Simulation summary

[r²SCAN+D3(BJ)] SbTeI (antimony telluride iodide) in C2/m: a = 13.86 Å, lattice parameter b = 4.257 Å, lattice parameter c = 9.382 Å [observed: a = 13.698, b = 4.229, c = 9.191 Å (monoclinic, single crystal, single-crystal XRD, on the paper's own axes)]
[PBEsol] MnFe2GeN in I4/mcm, (100) face, 5.1-Å-thick slab (remark: not the ground state): mean nearest-neighbor separation = 1.895 Å, film thickness (nucleus to nucleus) = 4.109 Å, separation of the closest pair of atoms = 1.754 Å
[PBEsol] Al4ScY5 in P4/mmm, (110) face, 10.1-Å-thick slab: WF = 3.37 eV
[r2SCAN] OsLaRb2O6 in Fm-3m, substitutional Sc impurity at the La site (Sc_La), 1 out of 4: electronic DOS in a window of about ±0.4 eV centered on the Fermi energy = 0.477 states/eV per atom
[OFR2] SnZrTe4 in Imma, (110) face, 14.0-Å-thick slab (remark: doubtful: it includes the strain energy of another functional's geometry): surface energy = 0.26 J m⁻²
[LDA] Co4AgSe8 in F-43m, (001) surface, 14.9 Å film: computed bandgap = 0.00 eV
[r2SCAN] Sn3GaMg4Sr4 in Pm: mean nearest-neighbour (NN) distance of tin for a coordination number of 9 = 3.263 Å, mean nearest-neighbour (NN) distance of gallium for a coordination number of 9 = 3.199 Å
[PET-MAD-S 1.6 (machine-learned potential)] Sn2CdTe3 in I4/mmm, (100) face, 6.6-Å-thick slab: surface energy = 0.46 J m⁻²
[PBEsol+DMFT] CuSiO3 in Pmma, As substituting for O (2-fold site), 1 in 24 (remark: not the ground state): largest long-lived d-shell local moment in the paramagnetic state = 0.869 μB, highest instantaneous on-site magnetic moment of the d electrons = 0.968 μB
[r2SCAN] SrV3O7 in Pmmn (remark: doubtful): computed largest E_g near the Fermi energy = 1.512 eV
[PBEsol] Zn3Mg2Se2Te3 in R3m: orientationally averaged effective hole mass (harmonic average) = 0.278 m_0
[PBEsol] Zr3S in Cmcm: electronic DOS in a window of about ±0.2 eV centered on the Fermi energy = 0.634 states/eV per atom, isotropic shear modulus μ (Hill approximation) = 57.32 GPa, E_Hill = 149.7 GPa, Poisson's ratio from the Hill-averaged bulk and shear moduli = 0.306, aggregate compressional wave velocity V_P = 5.513 km/s, transverse elastic wave velocity in the polycrystal = 2.916 km/s
[r2SCAN] Sn2Ti2ZrSe10, 2D sheet: a = 3.728 Å, lattice parameter b = 32.51 Å, thickness t measured between outermost atomic centres = 3.239 Å
[r2SCAN] Zn4Cd3Se7 in R3, substitutional In impurity at the Cd site (In_Cd), 1 out of 6: energy of substitution = 1.23 eV
[r2SCAN] SnPb5Se4S2 in P2/m (remark: doubtful): orientationally averaged effective hole mass (harmonic average) = 0.106 m_0
[r²SCAN+SOC] RbKAgP in Amm2, Sr substituting for Rb, 1 in 8 (remark: doubtful: it includes the strain energy of another functional's geometry): energy of substitution = 0.05 eV
[HSE06] Au4NiMg2 in I4/mmm, neutral missing Ni atom (v_Ni), 28-atom cell, chemical potentials of the pure elements (remark: doubtful: it includes the strain energy of another functional's geometry): formation enthalpy = 1.07 eV
[r²SCAN+D3(BJ)] Cs2AgAuCl4F2 in Fmmm (remark: doubtful: it includes the strain energy of another functional's geometry): formation energy = -1.51 eV/atom
[r2SCAN] CuAg2Co2 in R3m: atomic volume = 13.8 Å3/atom
[r2SCAN] Mg2RuPt9 in P4/mmm, neutral Pt vacancy (site 3 of 4), 24-atom cell, from the pure elements: formation enthalpy = 1.66 eV
[WC] BiSnPt2 in Pmmn, (001) face, 14.8-Å-thick slab: WF = 4.12 eV
[HSE06] ScNaCs2H6, (110)-oriented slab, t ≈ 9 Å, outermost H atoms replaced with Br: computed bandgap = 2.32 eV
[HSE12] PdTi2S6 in P-1, 2D sheet, layer count 2: E_vac − E_CBM = 5.00 eV
[LDA] WNiP2 in P63/mmc, (10-10) face, 11.5-Å-thick slab: WF = 5.09 eV
[PBEsol] CsCl-type InRh in Pm-3m, substitutional Bi impurity at the In site (Bi_In), 1 out of 16: energy of substitution = 1.72 eV
[LDA] VCl3 (vanadium trichloride) in P-31m, 2D sheet, 1-layer slab: WF = 5.96 eV
[HSEsol] Zr3Ta2C5 in C2/m, (100) surface, 4.7 Å film: electronic DOS in a window of about ±0.2 eV centered on the Fermi energy = 0.689 states/eV per atom
[PBEsol] ordered Sn0.5Ge3.5C in I-4m2, neutral missing Ge atom (v_Ge) (site 2 of 4), 50-atom cell, chemical potentials of the pure elements: formation enthalpy = -0.16 eV
[PBEsol] SnGe5 in P21, substitutional In impurity at the Ge site (In_Ge) (site 5 of 5), 1 out of 20: energy of substitution = 0.50 eV
[LDA] NiTi2As in P-1, substitutional P impurity at the As site (P_As), 1 out of 8: electronic DOS in a window of about ±0.4 eV centered on the Fermi energy = 0.872 states/eV per atom
[HSE06+D3] TiHf4SSe9 in Cm: mean interlayer distance = 6.285 Å
[r2SCAN] AlPd4Ca2Ge3 in P-4m2, neutral interstitial Pd (Pd_i), 30-atom cell, chemical potentials of the pure elements: formation enthalpy = 0.79 eV